Simulation summary

* Na2LiInBr6 in R3: r2SCAN+D3(BJ)-ATM static dielectric constant κ 6.8
* hexagonal NaAlAsH in P6₃mc, at p = 9 GPa: r2SCAN static dielectric constant κ 8.5
* CsRbHfCl6 in F-43m: PBEsol static dielectric constant κ 8.3
* Cs2BaCd2O4 in C2/m: PBEsol static dielectric constant κ 13.9
* monoclinic KAgTl₂O₂ in Cm, keeping the KNaTl₂O₂ lattice: r2SCAN static dielectric constant κ 13.9
* monoclinic MgGeP₂O₈ in C2/m: r2SCAN static dielectric constant κ 8.4
* LaTeO3F in P-1: r2SCAN static dielectric constant κ 8.9
* tetragonal Li₄OI₂ in I4/mmm, keeping the Li₄OBr₂ lattice: r2SCAN static dielectric constant κ 8.8
* rhombohedral Ca₂MgN₆C₆O₆ in R-3: PBEsol static dielectric constant κ 11.4
* tetragonal Sr₃Sc₂O₆ in I4/mmm, ε_biax = -2.4% in the (001) plane: PBEsol static dielectric constant κ 21.7
* tetragonal LiZn₂GaS₄ in I-42m: r2SCAN static dielectric constant κ 8.0
* tetragonal AuCu₂VSe₄ in P-42m: PBEsol (remark: doubtful) static dielectric constant κ 10.0
* trigonal Ba₃HfTiSnO₉ in P3m1: LDA+U static dielectric constant κ 32.6
* hexagonal La2O3 in P-3m1, -1.5% uniaxial strain along [11-20]: r2SCAN static dielectric constant κ 25.7; vs measured: unstrained La2O3 (P-3m1): static permittivity = 30 (approximate)
* tetragonal calcium fluoroberyllate in I4₁/a, shear strain of +3.6% between the [110] and [001] directions: PBEsol static dielectric constant κ 7.7
* trigonal LaPbSbO₆ in P312, at p = 10 GPa: BLYP static dielectric constant κ 15.4
* Ca3WO6 in P21/c, +2.25% shear strain between [100] and [010]: r2SCAN static dielectric constant κ 24.7; vs measured: unstrained Ca3WO6 (P21/c): static permittivity = 15.3 (polycrystal, microwave dielectric measurement)
* orthorhombic AgSbO₂ in Pnma: r2SCAN static dielectric constant κ 39.0
* tetragonal strontium metatantalate in P4/mmm: r2SCAN (remark: doubtful: two programs disagree under PBEsol) static dielectric constant κ 97.9; vs measured: SrTa2O6 (phase not stated): static permittivity = 110
* triclinic zinc metagermanate in P-1, keeping the ZnTiO₃ lattice: r2SCAN+D3(BJ) static dielectric constant κ 13.0
* triclinic Ba₄BiAs₃O₁₀ in P1, keeping the Ba₄BiSb₃O₁₀ lattice: r2SCAN static dielectric constant κ 19.9
* rhombohedral ZnSiSe₃ in R-3: r2SCAN static dielectric constant κ 12.5
* orthorhombic Li₂ZnBr₂Cl₂ in Cmm2: PBEsol static dielectric constant κ 5.1
* baddeleyite titanium dioxide, shear strain of +3% between the [100] and [010] directions: r2SCAN static dielectric constant κ 26.4; vs measured: unstrained TiO2 (rutile, P42/mnm): static permittivity = 173 (single crystal, along the principal crystal axis)
* Bi2Sb4O8S in P-1: r2SCAN static dielectric constant κ 41.6
* InGa2Al2As5 in Imm2: PBEsol (remark: doubtful) static dielectric constant κ 14.5
* Rb4Br3I in Cmmm: PBEsol static dielectric constant κ 5.5
* tetragonal YNbO4 in I41/a, +1.5% uniaxial strain along [001]: r2SCAN+D3(BJ) static dielectric constant κ 18.5
* orthorhombic NaAlPoTe in Ima2: PBEsol (remark: doubtful) static dielectric constant κ 17.5
* vacancy-ordered double perovskite rubidium hexachlorostannate, uniaxial strain ∥ [001]: +1%: r2SCAN static dielectric constant κ 6.5
* K3H3Br2ClI3 in P1: PBEsol static dielectric constant κ 6.1
* tetragonal BaSrTe₂ in P4/mmm, at p = 3 GPa: PBEsol (remark: doubtful) static dielectric constant κ 12.0